formula & space group & case & functional & remark & result & experimental value \\
\hline
Ru6TiSi5 & Cmmm, no. 65 & - & r2SCAN & - & cell parameter a 4.146 Å; lattice parameter b 12.47 Å; unit-cell edge length c 5.867 Å; density 8.704 g/cc; average nearest-neighbour interatomic distance 2.517 Å & - \\
PtSn3S6Se2 & P3m1, no. 156 & - & r2SCAN+D3(BJ) & - & cell parameter a 3.669 Å; unit-cell edge length c 23.48 Å; density 5.470 g/cc; average nearest-neighbour interatomic distance 2.549 Å & - \\
V2Ti2C3 & R3m, no. 160 & at a pressure of 12 GPa & r2SCAN & - & cell parameter a 2.960 Å; unit-cell edge length c 28.02 Å; density 5.475 g/cc; average nearest-neighbour interatomic distance 2.030 Å; shortest C–neighbor distance in the first coordination shell 1.959 Å; maximum first-shell C–neighbour separation r_max 2.202 Å & - \\
C2F4 & P2_1/c, no. 14 & at a pressure of 4 GPa & HSE06+D3 & - & cell parameter a 4.244 Å; lattice parameter b 5.674 Å; unit-cell edge length c 5.964 Å; density 2.631 g/cc; average nearest-neighbour interatomic distance 1.313 Å; shortest C–neighbor distance in the first coordination shell 1.311 Å & - \\
Tl2AsBi & I-42d & - & r2SCAN & - & cell parameter a 6.607 Å; unit-cell edge length c 13.06 Å; density 8.071 g/cc; average nearest-neighbour interatomic distance 2.795 Å; shortest Bi–neighbor distance in the first coordination shell 2.973 Å; maximum first-shell Bi–neighbour separation r_max 2.973 Å & - \\
Sn4CuPd & P4/mmm, no. 123 & uniaxial [001] strain of +0.75% & r2SCAN & - & cell parameter a 4.564 Å; unit-cell edge length c 6.461 Å; density 7.955 g/cc; average nearest-neighbour interatomic distance 2.789 Å; shortest Pd–neighbor distance in the first coordination shell 2.806 Å; maximum first-shell Pd–neighbour separation r_max 2.806 Å & - \\
AuNi2Pd9 & P4/mmm, no. 123 & - & PBEsol & - & cell parameter a 3.845 Å; unit-cell edge length c 11.47 Å; density 12.46 g/cc; average nearest-neighbour interatomic distance 2.678 Å; shortest Pd–neighbor distance in the first coordination shell 2.668 Å; maximum first-shell Pd–neighbour separation r_max 2.795 Å & - \\
HfTi2C & Cmmm & - & r2SCAN & - & cell parameter a 4.607 Å; lattice parameter b 8.771 Å; unit-cell edge length c 3.090 Å; density 7.613 g/cc; average nearest-neighbour interatomic distance 2.147 Å & - \\
Al3InN3Sb & Cm, no. 8 & - & r2SCAN & - & cell parameter a 12.73 Å; lattice parameter b 3.091 Å; unit-cell edge length c 8.820 Å; density 4.616 g/cc; average nearest-neighbour interatomic distance 2.017 Å; β angle of the conventional unit cell 131.8 degrees & - \\
RhNiTi4 & P4/mmm, no. 123 & (001) in-plane biaxial strain of -3% & r2SCAN & - & cell parameter a 2.938 Å; unit-cell edge length c 10.12 Å; density 6.712 g/cc; average nearest-neighbour interatomic distance 2.627 Å; shortest Rh–neighbor distance in the first coordination shell 2.656 Å; maximum first-shell Rh–neighbour separation r_max 2.656 Å & - \\
CaY3Al8 & R3m & - & r2SCAN & - & cell parameter a 5.575 Å; unit-cell edge length c 27.22 Å; density 3.553 g/cc; average nearest-neighbour interatomic distance 2.929 Å & - \\
In6S7 & P2_1/m, no. 11 & uniaxial [010] strain of -1.6% & r2SCAN & - & cell parameter a 9.196 Å; lattice parameter b 3.846 Å; unit-cell edge length c 17.48 Å; density 5.012 g/cc; average nearest-neighbour interatomic distance 2.608 Å; shortest In–neighbor distance in the first coordination shell 2.542 Å & In6S7 (P21/m): a = 9.088 Å (on the paper's own axes) \\
InSnSb & Cm & - & PBEsol & - & cell parameter a 6.612 Å; lattice parameter b 5.900 Å; unit-cell edge length c 8.542 Å; density 7.288 g/cc; average nearest-neighbour interatomic distance 3.002 Å; β angle of the conventional unit cell 103.7 degrees & - \\
NbTa2HfC3 & R3m, no. 160 & - & r2SCAN & - & cell parameter a 3.156 Å; unit-cell edge length c 31.07 Å; density 12.44 g/cc; average nearest-neighbour interatomic distance 2.216 Å & - \\
C40H24S2 & P-1, no. 2 & at a pressure of 2 GPa & rVV10 & - & cell parameter a 7.027 Å; lattice parameter b 8.288 Å; unit-cell edge length c 11.59 Å; density 1.567 g/cc; average nearest-neighbour interatomic distance 1.181 Å; shortest C–neighbor distance in the first coordination shell 1.084 Å & C40H24S2 (P-1): a = 7.505, b = 8.63, c = 11.651 Å (single crystal, 200 K, single-crystal X-ray diffraction, on the paper's own axes) \\
YAu2Al2 & I4/mmm & - & r2SCAN & doubtful: the k-mesh, or the interpolation on it, may be too coarse & cell parameter a 4.129 Å; unit-cell edge length c 11.53 Å & - \\